Computed values

With HSE06, we obtain for MnGaGe (001) in I4/mmm, tetragonal (23.0 Å slab) a calculated band gap of 0.00 eV. With rMS-RPBEl, we obtain for Zr4Cu4AlGa3 in P-43m a calculated band gap of 0.00 eV. With r²SCAN0, we obtain for Sb<sub>2</sub>Ga<sub>2</sub>O<sub>4</sub>SeS in I4mm, tetragonal a calculated band gap of 2.51 eV. Calculations on NiGe<sub>4</sub> (101) in P4/nbm, tetragonal (5.7 Å slab) with HSE06 yield a calculated band gap of 0.00 eV. With rVV10, we obtain for a free-standing 2D crystal of NbW<sub>4</sub>S<sub>10</sub> in Cm, monoclinic (1 layer thick) a calculated band gap of 0.00 eV. With PBEsol, we obtain for the (001) surface of Li9BiSb2 in Immm (6.9 Å film) a calculated band gap of 0.40 eV. Calculations on the (11-20) surface of TaNbC2 in R3m (6.2 Å film) with HSE06 yield a calculated band gap of 0.00 eV. Calculations on InCrO<sub>3</sub> (100) in Pnma, orthorhombic (10.7 Å slab) with HSE06 (remark: not the ground state) yield a calculated band gap of 2.24 eV. Calculations on Fe<sub>3</sub>As (111) in Pm-3m, cubic (6.2 Å slab) with HSE06 yield a calculated band gap of 0.00 eV. With HSE06+D3(BJ), we obtain for a free-standing 2D crystal of Ta<sub>2</sub>Se in P4/nmm, tetragonal (number of layers: 2) a calculated band gap of 0.00 eV. When bulk Ta2Se (P4/nmm) is measured, the band gap is 0 eV (a metal, no gap). With r2SCAN, we obtain for Mg<sub>3</sub>Y<sub>2</sub>Co<sub>2</sub> (100) in Cmmm, orthorhombic (9.3 Å slab) a calculated band gap of 0.00 eV. Calculations on the (010) surface of TiVO4 in Imm2 (7.5 Å film) with HSE06 yield a calculated band gap of 1.48 eV. With r2SCAN, we obtain for Ta<sub>2</sub>PdAl<sub>3</sub> (10-10) in P6<sub>3</sub>/mmc, hexagonal (4.5 Å slab) a calculated band gap of 0.00 eV. Calculations on the (100) surface of TaMnPt2 in I4/mmm (5.8 Å film) with HSE06 yield a calculated band gap of 0.00 eV. Calculations on MgSnSb2 in I-42d with HISS yield a calculated band gap of 1.28 eV. Calculations on HfPo (10-10) in P6<sub>3</sub>/mmc, hexagonal (12.8 Å slab) with r²SCAN+SOC yield a calculated band gap of 0.00 eV. Calculations on V<sub>4</sub>Cr (10-11) in R-3m, rhombohedral (10.3 Å slab) with HSE06 yield a calculated band gap of 0.00 eV. With HISS, we obtain for NiAgCu<sub>2</sub>In<sub>2</sub> (11-20) in P3m1, trigonal (4.4 Å slab) a calculated band gap of 0.00 eV. With BEEF-vdW, we obtain for VCoGe (100) in Pnma, orthorhombic (11.9 Å slab) a calculated band gap of 0.00 eV. With r2SCAN, we obtain for the (100) surface of SrAg4Ge2 in Cmmm (11.0 Å film) a calculated band gap of 0.00 eV. With HSE06, we obtain for Sc<sub>6</sub>Zr<sub>2</sub>Ag (10-10) in P-62m, hexagonal (14.6 Å slab) a calculated band gap of 0.00 eV. With HSE06, we obtain for the (100) surface of Ag2GaAl6 in C2/m (8.5 Å film) a calculated band gap of 0.00 eV. Calculations on Zr<sub>2</sub>PtGe<sub>2</sub> in C2/m, monoclinic with r2SCAN yield a calculated band gap of 0.00 eV. With BEEF-vdW, we obtain for Cu<sub>4</sub>As (110) in I4/m, tetragonal (12.3 Å slab) a calculated band gap of 0.00 eV.